First-principles data

[PBE+D3(BJ)] S3 Se3 Sn2 V1 (space group P3m1), (0001) plane strained biaxially by -3%: unit cell dimension a = 3.508 angstrom, lattice constant c = 17.91 angstrom, calculated density = 5.406 g/cm^3, mean nearest-neighbour distance = 2.546 angstrom, smallest first-neighbour distance of sulfur = 2.541 angstrom, d_max from S to its first coordination shell = 2.545 angstrom
[PBEsol] Nb1 O4 V1 (space group Cmmm), under an applied pressure of 4 GPa: unit cell dimension a = 6.535 angstrom, unit-cell parameter b = 6.621 angstrom, lattice constant c = 2.937 angstrom, calculated density = 5.432 g/cm^3, mean nearest-neighbour distance = 1.957 angstrom
[PBE] ordered Sn0.5Ge0.5Si2N4 (space group Pm), (001) plane strained biaxially by -1%: unit cell dimension a = 7.806 angstrom, unit-cell parameter b = 3.007 angstrom, lattice constant c = 7.988 angstrom, calculated density = 4.205 g/cm^3, mean nearest-neighbour distance = 1.767 angstrom, smallest first-neighbour distance of germanium = 1.847 angstrom
[PBEsol] KMo3S3 (space group P63/m), -1.5% biaxial strain in the (0001) plane: unit cell dimension a = 8.597 angstrom, lattice constant c = 4.401 angstrom, calculated density = 4.989 g/cm^3, mean nearest-neighbour distance = 2.576 angstrom, smallest first-neighbour distance of sulfur = 2.455 angstrom, d_max from S to its first coordination shell = 2.563 angstrom [experiment: unstrained KMo3S3 (P63/m): a = 8.76, c = 4.42 Å]
[rev-vdW-DF2] Ge4SSe3 (space group Pmc21), -3% uniaxial strain along [100]: unit cell dimension a = 7.444 angstrom, unit-cell parameter b = 4.503 angstrom, lattice constant c = 10.89 angstrom, calculated density = 5.091 g/cm^3, mean nearest-neighbour distance = 2.515 angstrom, smallest first-neighbour distance of selenium = 2.568 angstrom
[PBE] Co3 Cu1 (space group P-6m2): unit cell dimension a = 2.499 angstrom, lattice constant c = 8.236 angstrom, calculated density = 8.961 g/cm^3, mean nearest-neighbour distance = 2.468 angstrom, smallest first-neighbour distance of copper = 2.499 angstrom, d_max from Cu to its first coordination shell = 2.571 angstrom
[PBEsol] As1 Mn1 Sb1 V1 (space group P3m1), under an applied pressure of 2 GPa: unit cell dimension a = 3.607 angstrom, lattice constant c = 5.928 angstrom, calculated density = 7.522 g/cm^3, mean nearest-neighbour distance = 2.502 angstrom, smallest first-neighbour distance of antimony = 2.603 angstrom, d_max from Sb to its first coordination shell = 2.676 angstrom
[PBE] C3 Co7 Zn5 (space group Pmma): unit cell dimension a = 10.11 angstrom, unit-cell parameter b = 2.598 angstrom, lattice constant c = 11.97 angstrom
[PBE+D3(BJ)] NbW3S8 (space group P-6m2), -1% biaxial strain in the (0001) plane: unit cell dimension a = 3.156 angstrom, lattice constant c = 24.15 angstrom, calculated density = 7.181 g/cm^3, mean nearest-neighbour distance = 2.414 angstrom, smallest first-neighbour distance of niobium = 2.436 angstrom, d_max from Nb to its first coordination shell = 2.436 angstrom
[PBEsol] Cs2 I6 Pd1 (space group I4/mmm), (001) plane strained biaxially by -1%: unit cell dimension a = 8.777 angstrom, lattice constant c = 8.991 angstrom, calculated density = 5.436 g/cm^3, mean nearest-neighbour distance = 2.965 angstrom, smallest first-neighbour distance of iodine = 2.626 angstrom, d_max from I to its first coordination shell = 3.037 angstrom [experiment: unstrained Cs2 I6 Pd1 (I4/mmm): a = 8.987, c = 9.24 Å (single crystal, single-crystal X-ray diffraction)]
[PBEsol] H1 Se1 Y1 (space group P-6m2): unit cell dimension a = 3.789 angstrom, lattice constant c = 3.846 angstrom, calculated density = 5.865 g/cm^3, mean nearest-neighbour distance = 2.429 angstrom, smallest first-neighbour distance of hydrogen = 2.188 angstrom, d_max from H to its first coordination shell = 2.188 angstrom [experiment: a = 3.833 Å]
[PBEsol] ordered Hf0.4Zr0.6N (space group C2/m), (010) plane strained biaxially by -1.2%: unit cell dimension a = 10.49 angstrom, unit-cell parameter b = 3.231 angstrom, lattice constant c = 7.757 angstrom, calculated density = 10.17 g/cm^3, mean nearest-neighbour distance = 2.221 angstrom, smallest first-neighbour distance of hafnium = 2.190 angstrom
[PBEsol] C1 Si1 Ti2 (space group R-3m), (0001) plane strained biaxially by -0.8%: unit cell dimension a = 3.002 angstrom, lattice constant c = 19.42 angstrom, calculated density = 4.464 g/cm^3, mean nearest-neighbour distance = 2.244 angstrom, smallest first-neighbour distance of silicon = 2.694 angstrom, d_max from Si to its first coordination shell = 3.002 angstrom
[rVV10] Co1 H3 Pb1 (space group Cmcm), under an applied pressure of 4 GPa: unit cell dimension a = 3.280 angstrom, unit-cell parameter b = 13.37 angstrom, lattice constant c = 4.903 angstrom, calculated density = 8.314 g/cm^3, mean nearest-neighbour distance = 1.495 angstrom
[PBE] ordered Ba0.5Sr0.5ZrO3 (space group Amm2), (010) plane strained biaxially by +3%: unit cell dimension a = 8.658 angstrom, unit-cell parameter b = 5.831 angstrom, lattice constant c = 6.136 angstrom, calculated density = 5.396 g/cm^3, mean nearest-neighbour distance = 2.231 angstrom, smallest first-neighbour distance of oxygen = 2.069 angstrom
[PBEsol] NiAl2 (space group I4/mmm), +0.5% biaxial strain in the (001) plane: unit cell dimension a = 3.158 angstrom, lattice constant c = 7.940 angstrom, calculated density = 4.724 g/cm^3, mean nearest-neighbour distance = 2.527 angstrom, smallest first-neighbour distance of aluminum = 2.510 angstrom, d_max from Al to its first coordination shell = 2.715 angstrom
[PBE+U] F7 Fe2 Tl2 (space group Imma): unit cell dimension a = 7.942 angstrom, unit-cell parameter b = 10.79 angstrom, lattice constant c = 8.444 angstrom
[PBE] MgZnO2 (space group P3m1), -1.5% uniaxial strain along [1-100]: unit cell dimension a = 3.268 angstrom, lattice constant c = 5.231 angstrom, calculated density = 4.133 g/cm^3, mean nearest-neighbour distance = 1.991 angstrom, smallest first-neighbour distance of zinc = 2.005 angstrom, d_max from Zn to its first coordination shell = 2.007 angstrom
[PBEsol] ordered Mg0.5Cd0.25Zn0.25Se (space group P3m1): unit cell dimension a = 4.171 angstrom, lattice constant c = 13.65 angstrom, calculated density = 4.378 g/cm^3, mean nearest-neighbour distance = 2.530 angstrom
[PBE] O5 Sn1 W1 (space group I4mm), under an applied pressure of 6 GPa: unit cell dimension a = 5.298 angstrom, lattice constant c = 8.942 angstrom, calculated density = 5.063 g/cm^3, mean nearest-neighbour distance = 1.845 angstrom, smallest first-neighbour distance of oxygen = 1.768 angstrom, d_max from O to its first coordination shell = 1.980 angstrom
[PBEsol] CuAuRe2O8 (space group I-4): unit cell dimension a = 5.565 angstrom, lattice constant c = 10.12 angstrom, calculated density = 8.060 g/cm^3, mean nearest-neighbour distance = 1.825 angstrom
[PBEsol] dicalcium ruthenate (Ca2RuO4) (space group Cmce), -0.75% uniaxial strain parallel to [010]: unit cell dimension a = 12.46 angstrom, unit-cell parameter b = 5.196 angstrom, lattice constant c = 5.261 angstrom, calculated density = 4.781 g/cm^3, mean nearest-neighbour distance = 2.053 angstrom, smallest first-neighbour distance of oxygen = 1.913 angstrom
[PBE] NbWO4 (space group Cmmm), +1.2% biaxial strain in the (001) plane: unit cell dimension a = 7.122 angstrom, unit-cell parameter b = 7.186 angstrom, lattice constant c = 2.774 angstrom, calculated density = 7.972 g/cm^3, mean nearest-neighbour distance = 2.026 angstrom, smallest first-neighbour distance of tungsten = 1.988 angstrom
[PBEsol] B4 N3 P1 (space group Cm), (001) plane strained biaxially by +1.5%: unit cell dimension a = 10.37 angstrom, unit-cell parameter b = 2.745 angstrom, lattice constant c = 4.741 angstrom, calculated density = 3.244 g/cm^3, mean nearest-neighbour distance = 1.640 angstrom, smallest first-neighbour distance of phosphorus = 1.806 angstrom
[PBE] MoTe2, sheet: unit cell dimension a = 3.488 angstrom, unit-cell parameter b = 6.361 angstrom, mean nearest-neighbour distance = 2.756 angstrom, out-of-plane distance between the outermost atoms = 4.162 angstrom, smallest first-neighbour distance of molybdenum = 2.716 angstrom, d_max from Mo to its first coordination shell = 2.883 angstrom
[PBEsol] C5 Hf1 Si5 Sn1 (space group P3m1), under an applied pressure of 5 GPa: unit cell dimension a = 3.121 angstrom, lattice constant c = 17.84 angstrom, calculated density = 5.493 g/cm^3, mean nearest-neighbour distance = 1.950 angstrom, smallest first-neighbour distance of silicon = 1.828 angstrom, d_max from Si to its first coordination shell = 1.914 angstrom
[r²SCAN] Li1 Rb1 Se1 (space group F-43m): unit cell dimension a = 7.368 angstrom, calculated density = 2.846 g/cm^3, mean nearest-neighbour distance = 3.190 angstrom
[LDA] Al6 Cu1 Pt2 Ti3 (space group Imm2), (010) plane strained biaxially by +2%: unit cell dimension a = 3.918 angstrom, unit-cell parameter b = 3.831 angstrom, lattice constant c = 23.74 angstrom, calculated density = 7.075 g/cm^3, mean nearest-neighbour distance = 2.669 angstrom, smallest first-neighbour distance of platinum = 2.597 angstrom
[PBEsol] C15 NaAu2, under an applied pressure of 7.5 GPa: unit cell dimension a = 7.658 angstrom, calculated density = 12.33 g/cm^3, mean nearest-neighbour distance = 2.863 angstrom, smallest first-neighbour distance of gold = 2.707 angstrom, d_max from Au to its first coordination shell = 2.707 angstrom, relative volume change = -6.836 % [experiment: NaAu2 (Cu2Mg type (C15), Fd-3m) at ambient pressure: a = 7.81 Å]
[PBE] Hf1 Mg1 O7 Si2 (space group C2), (010) plane strained biaxially by -2.4%: unit cell dimension a = 6.421 angstrom, unit-cell parameter b = 8.705 angstrom, lattice constant c = 4.646 angstrom, calculated density = 4.882 g/cm^3, mean nearest-neighbour distance = 1.710 angstrom, smallest first-neighbour distance of hafnium = 2.057 angstrom
[PBE] Ti1 W2 (space group Cmmm), (001) plane strained biaxially by +1.5%: unit cell dimension a = 3.221 angstrom, unit-cell parameter b = 13.67 angstrom, lattice constant c = 4.444 angstrom, calculated density = 14.10 g/cm^3, mean nearest-neighbour distance = 2.738 angstrom, smallest first-neighbour distance of titanium = 2.744 angstrom
[r²SCAN] ordered Sn2.25Si0.75O4 (space group C222): unit cell dimension a = 11.73 angstrom, unit-cell parameter b = 11.98 angstrom, lattice constant c = 5.727 angstrom, calculated density = 5.811 g/cm^3, mean nearest-neighbour distance = 1.913 angstrom, smallest first-neighbour distance of silicon = 1.761 angstrom